Computed values

As measured, Sr2Si (Pnma) has a volume of 33.35 Å³/atom (diffraction). Within DFT (PBEsol), antifluorite Sr2Si is found to have a volume of 35.8 Å³/atom. Within r2SCAN meta-GGA, MoSiGe (No. 153) (+1.5% biaxial strain in the (0001) plane) is found to have a volume of 14.4 Å³/atom. Within DFT (PBEsol), LaCuSb (No. 194) is found to have a volume of 23.8 Å³/atom. Experiment gives KTaO3 (Pm-3m) a volume of 12.69 Å³/atom (298 K, diffraction). Within DFT-LDA, cubic KTaO3 (started as Pm-3m) is found to have a volume of 12.3 Å³/atom. Within DFT (PBEsol), CaPdTe (P-6m2) is found to have a volume of 23.7 Å³/atom. Within PET-OMat-S (machine-learned potential), SrHfP2O8 (No. 164) is found to have a volume of 14.4 Å³/atom. Experiment gives SrCl2 (Fm-3m) a volume of 28.30 Å³/atom (diffraction). Within DFT (PBEsol), fluorite-type SrCl2 is found to have a volume of 27.5 Å³/atom. Cu2HgSnS4 (I-42m) (-0.75% biaxial strain in the (001) plane) was studied in HSE06 hybrid DFT, where its volume equals 21.5 Å³/atom.